Simulation summary

| Formula | Symmetry | System | Theory | Result | lab value |
|---|---|---|---|---|---|
| hexagonal GeSiO4 | P63mc | pressure: 10 GPa | PBEsol | lattice constant a 5.359 Å; lattice parameter c 8.744 Å; ρ 2.515 g/cm³; mean nearest-neighbor separation 1.603 Å; shortest Ge–X distance (X in the first shell) 1.696 Å; maximum distance from Ge to its first-shell neighbors 1.696 Å | - |
| rhombohedral CaY2CrO6 | R-3 | pressure: 4 GPa | PBEsol | lattice constant a 5.638 Å; lattice parameter c 13.13 Å; ρ 5.041 g/cm³; mean nearest-neighbor separation 1.997 Å; shortest Ca–X distance (X in the first shell) 2.245 Å; maximum distance from Ca to its first-shell neighbors 2.245 Å | - |
| orthorhombic TaVO5 | Cmcm | - | r²SCAN | lattice constant a 7.005 Å; b-axis lattice constant 8.953 Å; lattice parameter c 7.081 Å; ρ 4.665 g/cm³; mean nearest-neighbor separation 1.810 Å; shortest O–X distance (X in the first shell) 1.760 Å | - |
| rutile TiO2 | P42/mnm | biaxial ε∥ = +1.5%, (001) plane | PBE | lattice constant a 4.716 Å; lattice parameter c 2.942 Å; ρ 4.053 g/cm³; mean nearest-neighbor separation 1.959 Å; shortest O–X distance (X in the first shell) 1.959 Å; maximum distance from O to its first-shell neighbors 2.041 Å | unstrained TiO2 (rutile, P42/mnm): a = 4.594 Å, density = 4.24 g/cm³ (specific gravity) |
| rhombohedral InGaPSb | R3m | - | PBE | lattice constant a 4.287 Å; lattice parameter c 21.43 Å; ρ 4.927 g/cm³; mean nearest-neighbor separation 2.594 Å | - |
| In2Ga2P3Sb | Amm2 | - | PBEsol | lattice constant a 4.085 Å; b-axis lattice constant 8.257 Å; lattice parameter c 11.73 Å; ρ 4.902 g/cm³; mean nearest-neighbor separation 2.463 Å | - |
| trigonal AgCuAl | P3m1 | - | r²SCAN | lattice constant a 2.813 Å; lattice parameter c 6.462 Å; ρ 7.440 g/cm³; mean nearest-neighbor separation 2.611 Å; shortest Ag–X distance (X in the first shell) 2.744 Å; maximum distance from Ag to its first-shell neighbors 2.813 Å | - |
| tetragonal MgTaNbO6 | P-421m | biaxial ε∥ = -3.6%, (001) plane | PBEsol | lattice constant a 4.556 Å; lattice parameter c 9.410 Å; ρ 6.702 g/cm³; mean nearest-neighbor separation 1.953 Å; shortest Nb–X distance (X in the first shell) 1.937 Å; maximum distance from Nb to its first-shell neighbors 1.986 Å | - |